{"formula": "SnHfMoS6", "sg": "P3m1, #156", "xc": "DFT-LDA", "density of states within about 0.2 eV of the Fermi level [states/eV per atom]": 0.217}
{"formula": "Li3MgRu4Zn4", "sg": "Cm", "xc": "SevenNet-l3i5 (machine-learned potential)", "volume [Å³ per atom]": 13.2}
{"formula": "In3Ga4P6As", "sg": "R3m, #160", "xc": "MACE-MPA-0 (machine-learned potential)", "formation energy [eV per atom]": -0.30}
{"formula": "ZrIrPb", "sg": "P-62m", "xc": "hybrid DFT (HSE06)", "theoretical band gap [eV]": 0.00}
{"formula": "C6H8O4", "sg": "P1, #1", "case": "+2.4% biaxial strain in the (010) plane", "xc": "rVV10", "theoretical smallest direct gap [eV]": 3.344}
{"formula": "SrPtIn", "sg": "Pnma", "xc": "DFT (PBEsol)", "formation energy [eV per atom]": -0.76}
{"formula": "Ti4MnPd3", "sg": "P4/mmm, #123", "xc": "DFT (r2SCAN)", "formation energy [eV per atom]": -0.46}
{"formula": "SrMg2Au2Sn2", "sg": "R-3m", "xc": "hybrid DFT (HSE06)", "formation energy [eV per atom]": -0.55}
{"formula": "Ga4Bi2SeS", "sg": "I-4m2, #119", "xc": "DFT (r2SCAN)", "volume [Å³ per atom]": 22.9}
{"formula": "Li4Sn2S5O", "sg": "Cm", "xc": "hybrid DFT (HSE06)", "theoretical smallest direct gap [eV]": 1.942, "hole mass (harmonic mean over directions) [m_e]": 1.008}
{"formula": "rhombohedral bismuth telluride", "case": "+1.6% uniaxial strain along [0001]", "xc": "r²SCAN+D3(BJ)", "electron effective mass [electron masses]": 0.13, "observed": "unstrained Bi2Te3 (tetradymite, R-3m): electron mass 0.58 m_e (density-of-states)"}
{"formula": "YZnPb", "sg": "P63/mmc", "case": "-2.25% biaxial strain in the (11-20) plane, other dimensions held", "xc": "WC", "density of states within about 0.4 eV of the Fermi level [states/eV per atom]": 0.199}
{"formula": "Pb2Zn2S3Te", "sg": "Amm2, #38", "xc": "DFT (r2SCAN)", "hole mass (harmonic mean over directions) [m_e]": 0.571}
{"formula": "Ag2AlGaSe4", "sg": "I-4, #82", "xc": "DFT-LDA", "theoretical smallest direct gap [eV]": 0.556}
{"formula": "RuPd2NiSi4", "sg": "Pm, #6", "case": "+1% uniaxial strain along [010]", "xc": "r²SCAN+rVV10", "density of states within about 0.2 eV of the Fermi level [states/eV per atom]": 0.229}
{"formula": "CsVI6", "sg": "F-43m, #216", "xc": "WC", "remark": "doubtful: it includes the strain energy of another functional's geometry", "formation energy [eV per atom]": -0.77}
{"formula": "In4N2PSb", "sg": "Cm, #8", "xc": "MS0", "remark": "doubtful: it includes the strain energy of another functional's geometry", "formation energy [eV per atom]": 0.35}
{"formula": "PbSnS3", "sg": "Cmcm", "xc": "HLE17", "hole mass (harmonic mean over directions) [m_e]": 0.742}
{"formula": "Ba3GeO", "sg": "Pm-3m, #221", "xc": "DFT-LDA", "bulk modulus [GPa]": 47}
{"formula": "HfTiPt3Ni3", "sg": "Fmmm, #69", "case": "at 3 GPa", "xc": "DFT (r2SCAN)", "lattice constant a [Å]": 7.539, "lattice constant b [Å]": 7.677, "lattice constant c [Å]": 15.15, "density [g/cm³]": 14.96, "mean distance to the nearest neighbour [Å]": 2.624, "shortest distance from Ni to its first shell of neighbours [Å]": 2.610}
{"formula": "Y3PdCd2", "sg": "P-3m1, #164", "xc": "DFT (r2SCAN)", "formation energy [eV per atom]": -0.55}
{"formula": "gurimite (barium orthovanadate)", "case": "-1% biaxial strain in the (0001) plane", "xc": "DFT (r2SCAN)", "electron effective mass [electron masses]": 2.17}
{"formula": "Pb4MgS2Se3", "sg": "R-3m, #166", "xc": "hybrid DFT (HSE06)", "elastic constant C13 [GPa]": 41.39, "elastic constant C33 [GPa]": 88.46, "elastic constant C44 [GPa]": 40.38, "Poisson's ratio (Hill average)": 0.277, "longitudinal speed of sound in a polycrystal [km/s]": 3.627, "transverse speed of sound in a polycrystal [km/s]": 2.014}
{"formula": "Cu3AsS4", "sg": "P-43m, #215", "case": "-1% biaxial strain in the (111) plane", "xc": "BEEF-vdW", "volume [Å³ per atom]": 19.0, "observed": "unstrained Cu3AsS4 (Pmn21): volume 18.27 Å³/atom (diffraction)"}